formula & symmetry & case & functional & remark & result & experiment \\
\hline
Heusler LiAg2In & Fm-3m & - & DFT-r2SCAN & - & lattice constant a 6.5725 Å & a = 6.57 Å (290 K, X-ray powder diffraction) \\
zinc blende AlN co-doped with 12.5% Zn and 12.5% Si on the cation sites & - & fully relaxed, single Al$_{36}$Zn$_{6}$Si$_{6}$N$_{48}$ SQS & DFT-PBEsol & not checked against measurements & lattice constant a 4.372 Å & - \\
perovskite SrTiO3 with 2 In for Ti and 1 O vacancy in 8 formula units & - & lowest arrangement found, stress-free, space group P1, pseudocubic axes a ≤ b ≤ c & r2SCAN+rVV10 & not checked against measurements & lattice constant a 3.916 Å; lattice constant b 3.942 Å; lattice constant c 4.003 Å; volume per formula unit 61.78 Å³; mean bond angle at the anions that join octahedra 167.1 degrees; largest deviation of a cell angle from 90° 0.2 degrees & - \\
wz-AlN:Mg,Si with 8.33% Mg and 8.33% Si as percentages of all cation sites & - & (0001)-oriented film at +2% biaxial strain, single Al$_{40}$Mg$_{4}$Si$_{4}$N$_{48}$ special quasirandom structure & DFT (LDA) & not checked against measurements & lattice constant a 3.156 Å; lattice constant c 4.886 Å & - \\
NaCl-type Al$_{0.67}$Sc$_{0.33}$N with In substituting 8.33% of the cations & - & fully relaxed, single Al$_{28}$Sc$_{16}$In$_{4}$N$_{48}$ SQS & DFT-PBEsol & not checked against measurements & lattice constant a 4.267 Å & - \\
perovskite-type NaTaO$_{3}$ & - & Pnma (No. 62), unstressed, pseudo-cubic axes ordered a ≤ b ≤ c & DFT-PBEsol & - & lattice constant a 3.889 Å; lattice constant b 3.889 Å; lattice constant c 3.894 Å; volume per formula unit 58.88 Å³ & - \\
copper & - & - & RPBE & - & lattice constant a 3.673 Å & a = 3.615 Å (fcc) \\
wz-GaN:Mg,Zr with 8.33% Mg and 8.33% Zr as percentages of all cation sites & - & fully relaxed, single Ga$_{40}$Mg$_{4}$Zr$_{4}$N$_{48}$ SQS & DFT (LDA) & not checked against measurements & lattice constant a 3.207 Å; lattice constant c 5.155 Å & - \\
layered hexagonal (held flat) AlN with Mg on 25% of the cation sites and Ta on 12.5% of the cation sites & - & clamped to the wurtzite phase's (0001) plane at +3% biaxial strain, one quasi-random Al30Mg12Ta6N48 cell & DFT-r2SCAN & not checked against measurements & lattice constant a 3.318 Å; lattice constant c 4.339 Å & - \\
YAu2 & I4/mmm & - & DFT-r2SCAN & - & lattice constant a 3.726 Å; lattice constant c 9.017 Å & a = 3.691, c = 8.959 Å (MoSi2 type) \\
wurtzite GaN alloyed with Y at 8.33% of the cation sites & - & fully relaxed, single Ga$_{44}$Y$_{4}$N$_{48}$ SQS & DFT-r2SCAN & not checked against measurements & lattice constant a 3.239 Å; lattice constant c 5.222 Å & - \\
wurtzite AlN with Li on 4.17% of the cation sites and Ta on 4.17% of the cation sites & - & stress-free, one quasi-random Al44Li2Ta2N48 cell & DFT-PBEsol & not checked against measurements & lattice constant a 3.138 Å; lattice constant c 4.982 Å & - \\
polar Pca2₁ phase of ZrO$_{2}$ with 3.12 cat.% Ce & - & fully relaxed, single Zr$_{31}$CeO$_{64}$ SQS & DFT-r2SCAN & - & lattice constant a 5.295 Å; lattice constant b 5.086 Å; lattice constant c 5.111 Å & - \\
polar Pca2₁ phase of HfO$_{2}$ with 6.25 cat.% Ti & - & (001)-oriented film at +2% biaxial strain, single Hf$_{30}$Ti$_{2}$O$_{64}$ special quasirandom structure & r2SCAN+rVV10 & not checked against measurements & lattice constant a 5.326 Å; lattice constant b 5.098 Å; lattice constant c 4.983 Å & - \\
h-AlN (layers fixed flat) with 8.33% In on the cation sublattice in fully substituted c-axis columns & - & Al$_{44}$In$_{4}$N$_{48}$ supercell, zero stress & DFT (LDA) & not checked against measurements & lattice constant a 3.307 Å; lattice constant c 4.208 Å & - \\
vacancy-compensated Al-doped Pca2₁ Hf$_{0.5}$Zr$_{0.5}$O$_{2}$, Al on 6.25% of cation sites and vacancies on 1.56% of O sites & - & (001)-oriented film at 0% biaxial strain, single Hf$_{15}$Zr$_{15}$Al$_{2}$O$_{63}$ special quasirandom structure & DFT-r2SCAN & not checked against measurements & lattice constant a 5.261 Å; lattice constant b 5.030 Å; lattice constant c 5.065 Å & - \\
wz-AlN:Be,Zr with 4.17% Be and 4.17% Zr as percentages of all cation sites & - & fully relaxed, single Al$_{44}$Be$_{2}$Zr$_{2}$N$_{48}$ SQS & r2SCAN+rVV10 & not checked against measurements & lattice constant a 3.118 Å; lattice constant c 4.969 Å & - \\
rocksalt tantalum(IV) carbide & Fm$\bar{3}$m & - & DFT-r2SCAN & - & lattice constant a 4.462 Å & a = 4.45 Å \\
rocksalt yttrium monoarsenide & Fm$\bar{3}$m & - & DFT-r2SCAN & - & lattice constant a 5.824 Å & a = 5.786 Å (NaCl type) \\
polar Pca2₁ phase of HfO$_{2}$ with 12.5 cat.% Ce & - & (111)-oriented film at +2% biaxial strain, single Hf$_{28}$Ce$_{4}$O$_{64}$ special quasirandom structure & DFT-r2SCAN & not checked against measurements & lattice constant a 5.337 Å; lattice constant b 5.130 Å; lattice constant c 5.155 Å & - \\
rutile-type TiO$_{2}$ with 2 substitutional Pb on the Ti sublattice and 2 vacancies on the O sublattice per 8-formula-unit cell & - & most stable of the configurations tested, unstressed, monoclinic Cm, axes as in ideal rutile with a ≤ b & DFT-PBEsol & not checked against measurements; the rutile cell is probably only metastable; the rutile cell is partly reconstructed & lattice constant a 4.636 Å; lattice constant b 4.636 Å; lattice constant c 3.042 Å; volume per formula unit 32.64 Å³; largest deviation of a cell angle from 90° 3.1 degrees & - \\
wurtzite Al$_{0.67}$Sc$_{0.33}$N alloyed with Ga at 16.7% of the cation sites & - & (0001)-oriented film at 0% biaxial strain, single Al$_{24}$Sc$_{16}$Ga$_{8}$N$_{48}$ special quasirandom structure & DFT-r2SCAN & not checked against measurements & lattice constant a 3.273 Å; lattice constant c 5.066 Å & - \\
Ca-Zr co-doped h-BN-like GaN (25% Ca, 25% Zr of cation sites), constrained to be planar & - & fully relaxed, single Ga$_{24}$Ca$_{12}$Zr$_{12}$N$_{48}$ SQS & DFT-r2SCAN & not checked against measurements & lattice constant a 3.613 Å; lattice constant c 4.731 Å & - \\
zinc blende AlN co-doped with 12.5% Ca and 12.5% Ti on the cation sites & - & fully relaxed, single Al$_{36}$Ca$_{6}$Ti$_{6}$N$_{48}$ SQS & DFT-PBEsol & not checked against measurements & lattice constant a 4.502 Å & - \\